With PBE, we obtain for In substituting for Ge (site 2 of 2) in 4H-Ge [P63/mmc] (12.5% In) a unit-cell edge length a of 4.091 angstrom, a lattice constant c of 13.94 angstrom, a mean dopant-site bond length (CN = 4) of 2.678 angstrom and a lattice volume change on a per-atom basis of 5.413 %.
With r2SCAN+D3(BJ), we obtain for Hg_Ga (site 5 of 5) in ordered In0.25Ga0.625Al0.125Se [P3m1] (1 in 20) a unit-cell edge length a of 3.830 angstrom, a lattice constant c of 32.42 angstrom, a mean dopant-site bond length (CN = 4) of 2.622 angstrom and a lattice volume change on a per-atom basis of -0.144 %.
Calculations on a (11-20) film of Ga2AlAs3 (about 8 Å thick ({110} on the underlying cubic axes)) with PBEsol yield a unit-cell edge length a of 6.968 angstrom, a lattice parameter b of 9.849 angstrom, a mean distance to the closest neighbouring atom of 2.438 angstrom and a vertical distance between the top and bottom atoms of 6.529 angstrom.
Calculations on wurtzite InN [P63mc] with PBE yield a unit-cell edge length a of 3.573 angstrom and a lattice constant c of 5.777 angstrom. Experiment gives it a = 3.54, c = 5.705 Å (hexagonal).
Calculations on Co2NiSi6 [P-3m1] with LDA yield a unit-cell edge length a of 3.739 angstrom, a lattice constant c of 9.219 angstrom, a density ρ of 5.133 g/cm³, a mean distance to the closest neighbouring atom of 2.274 angstrom and a minimum atomic pair distance r_min of 2.255 angstrom.
With PBE, we obtain for rhombohedral perovskite LaCrO3 a unit-cell edge length a of 5.559 angstrom and a lattice constant c of 13.32 angstrom. In the lab, it shows a = 5.53, c = 13.354 Å (diffraction).
Calculations on Li2BaTa2O7 [I4/mmm] with PBEsol yield a unit-cell edge length a of 3.982 angstrom and a lattice constant c of 18.16 angstrom.
Calculations on NdRh2Si2 [I4/mmm] with PBEsol yield a unit-cell edge length a of 4.058 angstrom, a lattice constant c of 10.09 angstrom, a density ρ of 8.123 g/cm³, a mean distance to the closest neighbouring atom of 2.539 angstrom and a minimum atomic pair distance r_min of 2.391 angstrom. In experiments on it, a = 4.049, c = 10.12 Å (diffraction).
Calculations on Cu2NiSn [Cmcm] with PBE yield a unit-cell edge length a of 5.403 angstrom, a lattice parameter b of 9.606 angstrom, a lattice constant c of 4.312 angstrom, a density ρ of 9.038 g/cm³, a mean distance to the closest neighbouring atom of 2.593 angstrom and a minimum atomic pair distance r_min of 2.543 angstrom.
With PBEsol, we obtain for In2GaNSb2 [I-4m2] a unit-cell edge length a of 4.076 angstrom, a lattice constant c of 18.23 angstrom, a density ρ of 6.106 g/cm³, a mean distance to the closest neighbouring atom of 2.432 angstrom and a minimum atomic pair distance r_min of 2.269 angstrom.
With PBEsol, we obtain for Ru_Co in fcc Co (1 in 27) a unit-cell edge length a of 3.477 angstrom, a mean dopant-site bond length (CN = 12) of 2.487 angstrom and a lattice volume change on a per-atom basis of 1.150 %.
With r2SCAN, we obtain for Pb_In (site 2 of 2) in In5GaN6 [P31m] (1 in 15) a unit-cell edge length a of 6.063 angstrom, a lattice constant c of 5.650 angstrom, a mean dopant-site bond length (CN = 4) of 2.269 angstrom and a lattice volume change on a per-atom basis of 1.277 %.
With r2SCAN, we obtain for CdZn2S3 [I-4m2] a unit-cell edge length a of 3.902 angstrom and a lattice constant c of 16.84 angstrom.
With PBE+D3(BJ), we obtain for P_S (next to 3 Mo) in TaMoS4 [P-6m2] (1 in 16) a unit-cell edge length a of 3.237 angstrom, a lattice constant c of 11.85 angstrom, a mean dopant-site bond length (CN = 3) of 2.421 angstrom and a lattice volume change on a per-atom basis of -0.608 %.
Calculations on Pb2SnS2Se [C2] with PBEsol yield a unit-cell edge length a of 7.245 angstrom, a lattice parameter b of 12.55 angstrom, a lattice constant c of 4.173 angstrom, a density ρ of 7.239 g/cm³, a mean distance to the closest neighbouring atom of 2.915 angstrom and an average nearest-neighbor distance around Se (CN = 6) of 2.992 angstrom.
Calculations on WMo2 [Fmmm] with PBEsol yield a unit-cell edge length a of 3.138 angstrom, a lattice parameter b of 4.439 angstrom, a lattice constant c of 13.30 angstrom, a density ρ of 13.47 g/cm³, a mean distance to the closest neighbouring atom of 2.711 angstrom and a minimum atomic pair distance r_min of 2.707 angstrom.